Compound & Space group & System & Theory & Remark & Result & measured \\
\hline
hexagonal close-packed yttrium & - & - & PBEsol & - & density of states within about 0.2 eV of the Fermi level 1.943 states/eV per atom; mean Fermi velocity 2.592 10⁵ m/s; shear modulus (Hill average) 26.69 GPa; Young's modulus (Hill average) 66.15 GPa; elastic constant C11 76.84 GPa; elastic constant C12 23.54 GPa & shear modulus 25.5 GPa (α), Young's modulus 63.5 GPa (CRC handbook value), C11 77.9 GPa (295 K, measured values compiled by Hearmon), C12 28.5 GPa (hcp, single crystal, 350 K) \\
Zr₂VN₃ & P3̄m1 & - & PBEsol & doubtful & density 7.146 g/cm³; mean distance to the nearest neighbour 2.180 Å; lattice constant a 3.135 Å; lattice constant c 7.518 Å; mean distance from the V site to its 6 nearest neighbours 2.122 Å & - \\
alpha-titanium & - & at 10 GPa & MEAM (force field) & without LO-TO splitting & top optical phonon 295 cm-1 & - \\
WHfN₂ & P6̄m2 & on the lattice of WMoN2 & r2SCAN & - & density of states within about 0.2 eV of the Fermi level 0.141 states/eV per atom; Drude plasma energy (mean over directions) 2.012 eV; Drude plasma energy (in the basal plane) 2.367 eV; resistivity times mean free path, ρλ (mean over directions) 42.72 10⁻¹⁶ Ω m²; resistivity times mean free path, ρλ (in the basal plane) 31.60 10⁻¹⁶ Ω m²; resistivity times mean free path, ρλ (along c) 144.2 10⁻¹⁶ Ω m² & - \\
fluorite cadmium fluoride & - & -0.8% biaxial strain in the (001) plane & PBEsol & - & density 6.431 g/cm³; mean distance to the nearest neighbour 2.328 Å; shortest distance from Cd to its first shell of neighbours 2.328 Å; longest distance from Cd to its first shell of neighbours 2.328 Å; strain normal to the (001) plane 0.647 % & unstrained CdF2 (CaF2 type, Fm-3m): density 6.351 g/cm³ (powder, 303 K, X-ray diffraction) \\
NaLi₂F₃ & Immm & - & PBEsol & - & transverse speed of sound in a polycrystal 3.707 km/s; elastic Debye temperature 576.7 K & - \\
ScAlN₂ & P3m1 & -4.5% biaxial strain in the (0001) plane & PBEsol & - & hole mass (harmonic mean over directions) 1.569 m_e; shear modulus (Hill average) 56.46 GPa; Young's modulus (Hill average) 154.6 GPa; elastic constant C11 311.7 GPa; elastic constant C12 147.4 GPa & - \\
TaGa₂ & P6/mmm & - & TPSS & - & density of states within about 0.2 eV of the Fermi level 0.490 states/eV per atom; mean Fermi velocity 4.578 10⁵ m/s & - \\
BaSn & Cmcm & - & optB88-vdW & - & energy of formation -0.7 eV/atom & - \\
zincblende zinc telluride & - & - & PBE & - & mean electron mass 0.08 m_e & electron mass 0.122 m_e (cubic) \\
cubic niobium carbide & - & - & PBEsol & - & density of states within about 0.2 eV of the Fermi level 0.360 states/eV per atom; mean Fermi velocity 8.203 10⁵ m/s; shear modulus (Hill average) 222.4 GPa; Young's modulus (Hill average) 542.2 GPa; elastic constant C11 721.6 GPa; elastic constant C12 121.7 GPa & shear modulus 188 GPa (B1, 300 K), Young's modulus 580 GPa, C11 620 GPa (rock salt, single crystal), C12 200 GPa (rock salt, single crystal) \\
A15 Nb₃Sb & - & at 3 GPa & LDA & - & computed band gap 0.0 eV & Nb3Sb (A15, Pm-3n) at ambient pressure: band gap 0 eV (a metal, no gap) \\
wurtzite cadmium sulfide & P6₃mc & - & LDA+U & - & computed smallest direct gap 1.026 eV & band gap 2.42 eV \\
hexagonal lithium antimonide & - & - & PBE & - & mean electron mass 0.29 m_e & - \\
AlB2-type niobium diboride & - & -1% uniaxial strain along [0001] & MACE-MPA-0 (machine-learned potential) & - & volume 10 Å³/atom & - \\
ScAlGaN3 & P3m1 & - & PBEsol & - & volume 10 Å³/atom & - \\
K₄TeSe & P4/mmm & - & r2SCAN & - & computed band gap 2.4 eV & - \\
HfIr₃ & Pm3̄m & +2.4% biaxial strain in the (001) plane & r2SCAN & - & volume 16 Å³/atom & unstrained HfIr3 (Pm-3m): volume 15.13 Å³/atom (diffraction) \\
diamond (carbon) & - & at 10 GPa & LDA & - & computed smallest direct gap 5.689 eV & C (diamond, Fd-3m) at ambient pressure: smallest direct gap 7.3 eV \\
rhombohedral germanium telluride & - & -1.6% biaxial strain in the (0001) plane & PBEsol & - & bulk modulus 46 GPa & unstrained GeTe (R3m): bulk modulus 49.9 GPa \\
Al₃P₂Sb & P3m1 & on the lattice of Al3P2As & PBEsol & - & mean distance to the nearest neighbour 2.350 Å; mean distance from the Sb site to its 4 nearest neighbours 2.528 Å & - \\
Al2GaN3 & I4/mmm & on the lattice of Sc2GaN3 & r2SCAN & - & mean distance to the nearest neighbour 2.148 Å; mean distance from the Al site to its 6 nearest neighbours 2.208 Å & - \\
Ti2InC & P63/mmc & - & PBEsol & - & lattice constant a 3.108 Å; lattice constant c 14.03 Å; density 6.300 g/cm³; mean distance to the nearest neighbour 2.330 Å; shortest distance from In to its first shell of neighbours 2.999 Å; longest distance from In to its first shell of neighbours 3.108 Å & a = 3.13, c = 14.06 Å (MAX phase), density 6.19 g/cm³ (X-ray diffraction) \\
magnesium sulfide (MgS) & P6₃mc & - & PBEsol & - & lowest optical phonon at the zone centre (negative if imaginary) 59.65 cm⁻¹; mean lattice thermal conductivity at 300 K 23.21 W/(m K); lattice thermal conductivity across the c axis at 300 K 24.24 W/(m K); lattice thermal conductivity along the c axis at 300 K 21.15 W/(m K); mean lattice thermal conductivity at 300 K with a single isotope of each element 24.13 W/(m K) & - \\